Computed values

When CsAlSn4S10 (P-1) is calculated with r2SCAN+rVV10, the bulk modulus B_0 is 34 GPa.
When Ba2LaSc2AlO8 (Pmc21) is calculated with r²SCAN, the bulk modulus B_0 is 127 GPa.
When NiAl₅Si₂P₈ (I-4m2, tetragonal) is calculated with GGA-PBEsol, the bulk modulus B_0 is 94 GPa.
When Cu3FeSc4O9 (P-6m2) is calculated with r2SCAN+U, the bulk modulus B_0 is 161 GPa.
We ran r2SCAN+rVV10 on Zn₆Mn₂As₂Te₅ (I-4m2, tetragonal) and found that its bulk modulus B_0 is 56 GPa.
We ran GGA-PBEsol on BaCoN (Cmcm, orthorhombic) and found that its bulk modulus B_0 is 53 GPa.
We ran GGA-PBEsol on FePtSi₂ (Pmn2₁, orthorhombic) and found that its bulk modulus B_0 is 207 GPa.
In experiments on TaN (P-62m), the bulk modulus is 288 GPa (powder, synchrotron X-ray diffraction in a diamond anvil cell). We ran GGA-PBEsol on TaN (P-6m2, hexagonal) and found that its bulk modulus B_0 is 364 GPa.
When BaPt2Al2 (I4/mmm) is calculated with r²SCAN, the bulk modulus B_0 is 55 GPa.
We ran r²SCAN on AgFe₃S₅ (P2₁, monoclinic) and found that its bulk modulus B_0 is 32 GPa.
We ran r²SCAN on YO2 (I4/mmm) and found that its bulk modulus B_0 is 163 GPa.
When HgGaTeSeI (Cm, monoclinic) is calculated with r2SCAN+rVV10, the bulk modulus B_0 is 24 GPa.
When Ca₂SbN₃ (C2/m, monoclinic) is calculated with r²SCAN, the bulk modulus B_0 is 138 GPa.
When ZnBe5N4 (R3m) is calculated with r²SCAN, the bulk modulus B_0 is 208 GPa.
When LiCa₂BiO (P4/mmm, tetragonal) is calculated with r2SCAN+rVV10, the bulk modulus B_0 is 59 GPa.
When YHfPt6 (R-3m) is calculated with r²SCAN, the bulk modulus B_0 is 213 GPa.